## orthorhombic antimony triselenide (space group Pnma)
HSE06 results
lattice parameter along the a axis: 12.578 angstrom
lattice parameter b: 3.979 angstrom
length of lattice vector c: 11.681 angstrom
expt.: a = 11.775, b = 3.975, c = 11.626 Å (orthorhombic, 300 K, Pnma setting, powder XRD, on the paper's own axes)